DFT results

Crystal	Space group	Case	measured	Method	Remark	Result
rock-salt aluminium nitride	-	-	AlN (P63mc): volume 10.43 Å³/atom (diffraction)	DFT-PBE	-	atomic volume 8.5 Å^3/atom
MgZn2O3	C2/m	+1.5% biaxial strain in the (001) plane	MgZn2O3 (alloy, P63mc): band gap 3.99 eV (film, optical transmission)	PBE0@PBE	-	calculated minimum direct energy gap 4.042 eV
ZrSeS	P3m1	on the lattice of SnSeS	-	PBE+D3(BJ)	-	average electron effective mass 0.61 m₀
hexagonal Fe$_{2}$Mo	P6$_{3}$/mmc	uniaxial strain ∥ [11-20]: +1%	-	CHGNet 0.3.0 (machine-learned potential)	-	E$_{strain}$ 0.443 meV per atom; uniaxial stress (tension positive) 1.152 GPa
monoclinic BaCaMg$_{4}$P$_{4}$	P2/m	-	-	DFT-PBE	-	calculated minimum direct energy gap 1.306 eV
trigonal MgZnO$_{2}$	P3m1	(0001)-plane biaxial strain: -1%	-	PET-OMat-S (machine-learned potential)	-	E$_{strain}$ 1.487 meV per atom; average in-plane normal stress (+ tensile, − compressive) -1.983 GPa
CaMgAsI	Pmm2	-	-	SevenNet-0 (machine-learned potential)	-	minimum optical phonon frequency ω$_{min}$ at the Γ point (imaginary modes negative) 40.74 cm⁻¹
tetragonal LaRhSi$_{3}$	I4mm	-	-	DFT-PBEsol	without LO-TO splitting	highest Γ-point phonon frequency 368 cm⁻¹